Compound & Symmetry & System & Functional & Remark & Result & experimental value \\
\hline
FeNaO$_{2}$ & Pc & F dopant on an O site (site 2 of 2), 1 in 16 & HSE12s & - & calculated widest gap near the Fermi level 3.233 eV; calculated gap between filled and empty levels 3.233 eV; net spin moment of the cell 1 μB; largest spin moment on one atom 4.042 μB & - \\
InPS$_{3}$Se & P1 & O dopant on a S site (site 2 of 3), 1 in 18 & DFT-PBEsol & - & calculated widest gap near the Fermi level 1.915 eV; calculated gap between filled and empty levels 1.915 eV & - \\
SnCaO$_{3}$ & R-3 & Gd dopant on a Ca site, 25% Gd & DFT-HSE06 & - & calculated widest gap near the Fermi level 4.012 eV; calculated gap between filled and empty levels 0.000 eV & undoped SnCaO3 (R-3): band gap = 4.4 eV (powder, optical absorption) \\
β-PtO2 & Pnnm & Ge substituting for Pt, 1 in 8 & DFT-r2SCAN & - & calculated widest gap near the Fermi level 0.890 eV; calculated gap between filled and empty levels 0.890 eV & PtO2 (P-3m1): band gap = 1.3 eV (film, optical) \\
Zn8S5Se3 & Pmm2 & neutral Se vacancy (site 2 of 2), 32-atom cell & HSE12s & - & calculated widest gap near the Fermi level 2.225 eV; calculated gap between filled and empty levels 2.225 eV & - \\
herzenbergite (SnS) & - & Cd dopant on a Sn site, 1 in 16 & DFT-PBEsol & doubtful: it relaxed to a cell whose proportions differ from the given one's by over 8% & calculated widest gap near the Fermi level 0.502 eV; calculated gap between filled and empty levels 0.502 eV & undoped SnS (Pnma): band gap = 1.09 eV (300 K, indirect) \\
Cd$_{5}$SeTe$_{4}$ & I-4m2 & neutral antisite Se on the Te sublattice (site 2 of 2), 30-atom cell & DFT-HSE06 & - & calculated widest gap near the Fermi level 1.354 eV; calculated gap between filled and empty levels 1.354 eV & undoped Cd5SeTe4 (alloy, F-43m): band gap = 1.43 eV (photoluminescence) \\
InHg$_{2}$RbTe$_{4}$ & I222 & neutral antisite Hg on the In sublattice, 32-atom cell & DD-r²SCANH & - & calculated widest gap near the Fermi level 1.435 eV; largest spin moment on one atom 0.151 μB & - \\
TlBC$_{4}$N$_{4}$ & C2/c & Si dopant on a C site, 1 in 16 & DD-RSH-CAM & - & calculated widest gap near the Fermi level 4.812 eV; calculated gap between filled and empty levels 4.812 eV & - \\
V$_{2}$TiBaO$_{8}$ & C2/m & P dopant on an O site (site 1 of 3), 1 in 32 & r²SCAN+rVV10 & - & calculated widest gap near the Fermi level 1.188 eV; calculated gap between filled and empty levels 0.000 eV & - \\
Al$_{2}$Ga$_{2}$AsSb$_{3}$ & C2 & - & GW (G0W0 from r²SCAN) & - & calculated widest gap near the Fermi level 1.368 eV; calculated gap between filled and empty levels 1.368 eV & - \\
Cd$_{3}$S$_{2}$Te & Cm & neutral Te vacancy (site 2 of 2), 36-atom cell & HISS & doubtful: the step to a band edge, which was taken from another method's bands, may not hold here & calculated widest gap near the Fermi level 2.052 eV; calculated gap between filled and empty levels 2.052 eV & - \\
HgAg$_{2}$GeTe$_{4}$ & I-4 & - & HSEsol & - & calculated widest gap near the Fermi level 0.437 eV; calculated gap between filled and empty levels 0.437 eV & - \\
RuLaCa$_{2}$O$_{6}$ & Pc & N dopant on an O site (site 4 of 6), 1 in 24 & DFT-HSE06 & not the ground state & calculated widest gap near the Fermi level 1.869 eV; calculated gap between filled and empty levels 1.869 eV; net spin moment of the cell 9 μB; largest spin moment on one atom 1.880 μB & - \\
ZrHf$_{4}$S$_{10}$ & P-3m1 & - & DFT-r2SCAN & - & calculated widest gap near the Fermi level 1.207 eV; calculated gap between filled and empty levels 1.207 eV & - \\
GaRh$_{4}$LiO$_{8}$ & F-43m & neutral antisite Rh on the Ga sublattice, 56-atom cell & DFT-r2SCAN & - & calculated widest gap near the Fermi level 0.910 eV; calculated gap between filled and empty levels 0.000 eV & - \\